r²SCAN run on monoclinic Ba2In2Sb3 in C2/m, No. 12 finished: cell volume per atom = 36.4 Å3/atom
HSE run on trigonal Cu2GeS4Sr in P3221, No. 154 finished: theoretical E_g^dir = 2.51 eV, theoretical band gap including spin-orbit coupling = 2.39 eV [measured: Cu2GeS4Sr (trigonal): band gap = 2.8 eV]
r²SCAN run on L11 PdPt, (01-12) facet finished: work function Φ = 5.46 eV
r²SCAN run on orthorhombic Fe4Mn in Fmmm, No. 69, (102) facet finished: work function Φ = 3.78 eV
r²SCAN run on τ-boride B6Co21V2 finished: ρ_calc = 8.37 g cm⁻³, ΔE vs. competing phases = 39 meV atom⁻¹, crystal binding energy relative to isolated atoms = 5.19 eV atom⁻¹, electronic density of states at the Fermi level N(E_F) = 0.71 per eV per atom
r²SCAN run on alpha-dysprosium(III) sulfide finished: cell volume per atom = 21.5 Å3/atom [measured: volume = 21.38 Å³/atom (diffraction)]
r²SCAN run on Ti2TaTl in Cmcm, (130) surface finished: work function Φ = 4.01 eV
r²SCAN run on tetragonal Mo2O5 (molybdenum pentoxide) in I-4, No. 82, (110) facet finished: surface energy σ = 0.83 J/m²